Simulation summary

We ran PET-OMat-S (machine-learned potential) on LaZrPd2 in P4/mmm and found that its volume per atom is 21.7 Å³/atom. When Zr2AuAg in P4/mmm is calculated with PET-OMat-S (machine-learned potential), the volume per atom is 19.9 Å³/atom. We ran r2SCAN on InGaSe2 in P4/mmm and found that its volume per atom is 23.0 Å³/atom. When Hf3PtAl3Ge2 in P-62m is calculated with PBEsol, the volume per atom is 16.9 Å³/atom. We ran r2SCAN on V5MoMn4 in P4/mmm and found that its volume per atom is 12.2 Å³/atom. When HfAgAu3 in Amm2 is calculated with PBEsol (remark: doubtful: it relaxed to a cell whose proportions differ from the given one's by over 8%), the volume per atom is 17.6 Å³/atom. We ran HSE06 on VGeO4 in I4_1md and found that its volume per atom is 9.5 Å³/atom. We ran GFN1-xTB (tight binding) on InGa5P2As4 in Pm and found that its volume per atom is 23.7 Å³/atom. When Hf3Zr3CoAlIn in P-6 is calculated with r2SCAN, the volume per atom is 20.4 Å³/atom. We ran rVV10 on ZrSe5 in Cmcm and found that its volume per atom is 27.1 Å³/atom. When CdClI in P21/m is calculated with r²SCAN+D3(BJ), the volume per atom is 31.8 Å³/atom. When Ca2MgTeS2 in Immm is calculated with r2SCAN, the volume per atom is 24.2 Å³/atom. We ran PBEsol on RbKNaReO4 in I-4 and found that its volume per atom is 17.7 Å³/atom. We ran MACE-MPA-0 (machine-learned potential) on Sc2Co3Cu2Au2 in Fmm2 and found that its volume per atom is 14.7 Å³/atom. When Pd4Au3In2 in C2/m is calculated with PBEsol, the volume per atom is 16.4 Å³/atom. When NiGa3 in P4_2/mnm is calculated with PBEsol, the volume per atom is 15.7 Å³/atom. When Pd2Au4InSn7 in P1 is calculated with PBEsol, the volume per atom is 22.5 Å³/atom. When VCu4Ru4 in I4/mmm is calculated with PBEsol, the volume per atom is 12.4 Å³/atom. We ran r²SCAN+SOC on Hf2TiRu4Al in Pmmm and found that its volume per atom is 15.4 Å³/atom. We ran r2SCAN on Tl4InI5 in Immm and found that its volume per atom is 43.6 Å³/atom. When NbV2Mo in P4/mmm is calculated with r²SCAN+SOC, the volume per atom is 15.0 Å³/atom. We ran PBEsol on Cd2HgO3 in Imm2 and found that its volume per atom is 16.8 Å³/atom. We ran PBEsol on CaMgSb2 in Pmmn and found that its volume per atom is 26.6 Å³/atom. We ran rev-vdW-DF2 on SnZn2HgS4 in P-42m and found that its volume per atom is 24.4 Å³/atom. We ran PET-OMat-S (machine-learned potential) on LaIrZn in P-62m and found that its volume per atom is 21.2 Å³/atom. Measurements on Sb2Se3 (Pnma) find a volume of 26.92 Å³/atom (diffraction). When Sb2Se3 in C2/m is calculated with rev-vdW-DF2, the volume per atom is 27.1 Å³/atom. When SnZnSe2 in P63mc is calculated with r²SCAN+D3(BJ), the volume per atom is 27.4 Å³/atom. We ran HSE06 on LaAuS2 in R-3m and found that its volume per atom is 31.2 Å³/atom. We ran PET-OMAD-S (machine-learned potential) on Ag4Zn2Ga5 in C2/m and found that its volume per atom is 16.2 Å³/atom. When SrAg2Zn2 in P4/nmm is calculated with r2SCAN, the volume per atom is 21.7 Å³/atom. We ran PBEsol on Cu3Ta2O8 in P-1 (remark: not the ground state) and found that its volume per atom is 11.5 Å³/atom. When IrCo4Ni2 in R3m is calculated with PBEsol, the volume per atom is 11.2 Å³/atom.